DFT results

When MoTa2C3 (C2/m) (uniaxial [001] strain of +1.5%, laterally clamped) is calculated with r²SCAN, the electronic DOS in a window of about ±0.4 eV centered on the Fermi energy is 0.391 states/eV per atom, the strain energy per atom is 4.283 meV per atom and the applied uniaxial stress (σ > 0 for tension) is 8.478 GPa.

When PbSi5Ge6 (P3m1) (uniaxial [0001] strain of +2%, laterally clamped) is calculated with RPBE, the electronic DOS in a window of about ±0.4 eV centered on the Fermi energy is 0.134 states/eV per atom, the strain energy per atom is 3.053 meV per atom and the applied uniaxial stress (σ > 0 for tension) is 2.069 GPa.

We ran r2SCAN+rVV10 on lanthanum vanadite (LaVO3) (Pnma) (FM) and found that its electronic DOS in a window of about ±0.4 eV centered on the Fermi energy is 0.442 states/eV per atom, its spin polarization near the Fermi level is 99.99 % and its max. atomic spin moment m_s is 1.822 Bohr magnetons. In the lab, LaVO3 (distorted perovskite, Pnma) shows an ordered moment of 1.3 μB (for V, neutron scattering).

When Pb3HfSn2S9 (Cmmm) is calculated with GGA-PBE (remark: doubtful), the electronic DOS in a window of about ±0.4 eV centered on the Fermi energy is 0.270 states/eV per atom.

We ran r²SCAN on LiCuTi4S8 (F-43m) (remark: doubtful) and found that its electronic DOS in a window of about ±0.4 eV centered on the Fermi energy is 0.483 states/eV per atom.

We ran GGA-PBEsol on IrRu6 (P-3m1) (biaxially strained by -0.8% in the (10-10) plane) and found that its electronic DOS in a window of about ±0.4 eV centered on the Fermi energy is 0.809 states/eV per atom, its strain energy per atom is 4.043 meV per atom and its average in-plane normal stress (+ tensile, − compressive) is -6.028 GPa.

When Mn6ScGe6 (P6/mmm) (+2% uniaxial deformation along [1-100]) is calculated with GGA-PBE, the electronic DOS in a window of about ±0.4 eV centered on the Fermi energy is 0.532 states/eV per atom, the spin polarization near the Fermi level is 4.03 %, the max. atomic spin moment m_s is 2.064 Bohr magnetons, the strain energy per atom is 4.214 meV per atom and the applied uniaxial stress (σ > 0 for tension) is 4.669 GPa. Measurements on Mn6ScGe6 (P6/mmm) find an ordered moment of 2.12 μB (for Mn, at 1.5 K, by neutron diffraction, on a powder).

When ZrTaN2 (P-6) (in the TaVN2 lattice) is calculated with GGA-PBEsol, the electronic DOS in a window of about ±0.4 eV centered on the Fermi energy is 0.308 states/eV per atom.